DFT results

1. Mn2Cu2GeSb (Pmm2), +2% biaxial strain in the (100) plane, other dimensions held: GGA-PBEsol magnetic moment per atom 0.95 Bohr magnetons per atom
2. Ba2MnGaO5 (Ima2): PBE+U magnetic moment per atom 0.45 Bohr magnetons per atom
3. ordered Hf$_{0.75}$Zr$_{0.25}$Se$_2$ (#115): TPSS (remark: doubtful: it includes the strain energy of another functional's geometry) ΔE$_f$ -1.09 eV/atom
4. Ga$_2$AlSbAs$_2$ (#8), +2% isotropic strain within the (001) plane: HSE06@PBE calculated direct gap E$_g$,dir 1.076 eV
5. CrPSe$_4$, 2D slab, biaxial strain ε$_∥$ = +6%: GGA-PBEsol maximum atom-resolved spin moment 2.878 μ_B, E$_{strained}$ − E$_{unstrained}$ 45.68 meV per atom, average in-plane stress (tensile positive) 2.962 N/m
6. ScCu$_2$InO$_4$ (scandium copper indium oxide) (#164): PBE+U average volume per atom 13.6 Å³/atom
7. Hg4S2SeTe (R3m): Stillinger-Weber (force field) (remark: without LO-TO splitting) highest optical phonon frequency at Γ 336 cm^-1
8. CdI2-type iron dibromide (#164), +2% [11-20] uniaxial strain: r2SCAN+rVV10 magnetic moment per atom 1.33 Bohr magnetons per atom; vs experiment: unstrained FeBr2 (P-3m1): saturation moment per atom = 1.416 μB (in a saturating field, 4.2 K, magnetization above the metamagnetic transition at 3.15 T)